DFT results

compound & space group & system & experiment & theory & remark & result \\
\hline
orthorhombic La₂SnSe₅ & Pbam & - & - & r²SCAN+rVV10 & - & V/N 25.5 A^3/atom \\
hexagonal Yb₂Fe₃O₇ & P6₃/mmc & - & - & DFT-HSE06 & - & calculated energy band gap 0.00 eV \\
orthorhombic Fe₅Pt₃ & Cmmm & - & - & DFT-r2SCAN & - & largest local moment 3.22 μ_B; spontaneous magnetization 1.77 T; absolute DOS spin polarization at EF 54 %; FM stabilisation energy against the most favourable competing order 90.8 meV per magnetic atom \\
YRhTe & F-43m & - & - & DFT-r2SCAN & - & heat of formation -1.25 eV atom⁻¹ \\
NbFe4Au & F-43m & - & - & DFT-r2SCAN & - & V/N 13.5 A^3/atom \\
BaCu2S2 & I4/mmm & - & - & DFT-r2SCAN & - & theoretical density 5.71 g/cm^3; ΔE vs. competing phases 19 meV atom⁻¹; cohesive energy Ec 4.26 eV atom⁻¹ \\
Fe2GaSi & P4/mmm & - & - & DFT-r2SCAN & the magnetic order is undecided & largest local moment 0.15 μ_B; spontaneous magnetization 0.07 T; absolute DOS spin polarization at EF 58 %; FM stabilisation energy against the most favourable competing order 2 meV per magnetic atom \\
tetragonal Y₄Pd₁₅Bi & P4/mmm & - & - & DFT-r2SCAN & - & calculated energy band gap 0.00 eV \\
orthorhombic TaFeGe & Pnma & double counting: fixed, bands: r2scan, kelvin: 600 & - & r²SCAN+DMFT at 600 K with a fixed double counting, paramagnetic & - & DMFT gap in the paramagnetic phase 0.0 eV; DMFT mass renormalization 1.32; linear specific-heat coefficient γ (DMFT, per f.u.) 7.2 mJ/(mol K²); largest long-time local moment (z component, paramagnetic DMFT) 0.28 μ_B; largest equal-time local moment ⟨m_z²⟩^(1/2) from dynamical mean-field theory (DMFT) 1.72 μ_B \\
orthorhombic RaSbO₂I & Cmcm & - & - & r²SCAN+rVV10 & - & theoretical density 6.55 g/cm^3; ΔE vs. competing phases -43 meV atom⁻¹; cohesive energy Ec 4.37 eV atom⁻¹ \\
(101̄0)-oriented hexagonal Ti₁₀Sn₃Sb₃ surface & P6̄2m & - & - & DFT-r2SCAN & - & surface energy 1.34 J m⁻² \\
tetragonal Fe₅Pd₇ & P4/mmm & - & - & DFT-r2SCAN & - & V/N 13.9 A^3/atom \\
trigonal Li₂CaO₂ & P3̄m1 & - & - & r²SCAN+rVV10 & - & magnetization M 0.00 μB/atom \\
LiFe3Ni12 & P4/mmm & - & - & DFT-r2SCAN & - & magnetization M 1.07 μB/atom \\
Ti2NbZn & P4/mmm & (102) surface & - & DFT-r2SCAN & - & surface energy 1.94 J m⁻² \\
TlInS₂-III & - & - & TlInS2 (layered, C2/c): band gap = 2.28 eV (fundamental absorption edge) & DFT-HSE06 & - & calculated energy band gap 0.97 eV \\
orthorhombic Ge₃Se₄ & P2₁2₁2₁ & start: HSE06 & - & G₀W₀@HSE06 & - & minimum direct G0W0 band gap (HSE06 starting point) 2.37 eV; G0W0 offset of the lowest direct gap above the band gap (HSE06 starting point) 0.14 eV \\
InGeTe3 & P-31m & - & - & r²SCAN+rVV10 & - & theoretical density 5.94 g/cm^3; ΔE vs. competing phases -25 meV atom⁻¹; cohesive energy Ec 3.11 eV atom⁻¹ \\
(101̄4)-oriented trigonal Bi₄SnTe₇ surface & P3̄m1 & - & - & r²SCAN+rVV10 & - & surface energy 0.41 J m⁻² \\
half-Heusler TiNiSb & - & - & - & PBEsol+DMFT at 600 K with a fixed double counting, paramagnetic & - & DMFT gap in the paramagnetic phase 0.0 eV; DMFT mass renormalization 1.30; linear specific-heat coefficient γ (DMFT, per f.u.) 9.1 mJ/(mol K²); largest equal-time local moment ⟨m_z²⟩^(1/2) from dynamical mean-field theory (DMFT) 1.68 μ_B; largest long-time local moment (z component, paramagnetic DMFT) 0.30 μ_B \\
(131)-oriented orthorhombic Mn₂CoB₂ surface & Cmmm & - & - & DFT-r2SCAN & - & surface energy 2.71 J m⁻² \\
Cu4Mo5O17 & P-1 & - & - & r²SCAN+U & - & magnetization M 0.00 μB/atom \\
(010)-oriented orthorhombic Sc₄AgAl₃ surface & Pmmm & - & - & DFT-r2SCAN & - & surface energy 1.34 J m⁻² \\
honeycomb Na₂IrO₃ & - & - & - & DFT-r2SCAN & - & V/N 11.2 A^3/atom \\
Y3Ag & Pnma & (230) surface & - & DFT-r2SCAN & - & electron work function 3.11 eV \\
PrSn2 & Cmmm & (010) surface & - & r²SCAN+rVV10 & - & electron work function 3.54 eV \\
wolframite-type ScTaO4 & P2/c & - & - & G₀W₀@r²SCAN, before the exciton & - & calculated fundamental gap from G0W0 without electron–hole interaction 6.35 eV \\
L12 Zr₃In & - & - & - & DFT-r2SCAN & - & theoretical density 7.24 g/cm^3; ΔE vs. competing phases -42 meV atom⁻¹; cohesive energy Ec 5.16 eV atom⁻¹; Fermi-level density of states 0.70 per eV per atom \\
(110)-oriented beta-SeO₂ surface & Pmc2₁ & - & - & r²SCAN+rVV10 & - & ionization potential (IP) 7.78 eV \\
(100)-oriented cubic MnNi₇ surface & Fm3̄m & - & - & DFT-r2SCAN & - & surface energy 2.48 J m⁻² \\
trigonal ZrP₂O₆F₂ & P3̄m1 & - & - & HSE06+D3 & - & calculated minimum direct band gap 6.09 eV; theoretical density 3.17 g/cm^3; ΔE vs. competing phases -33 meV atom⁻¹ \\
tetragonal Ca₂Zn₇Al & P4̄m2 & - & - & DFT-r2SCAN & - & bulk modulus 64 GPa \\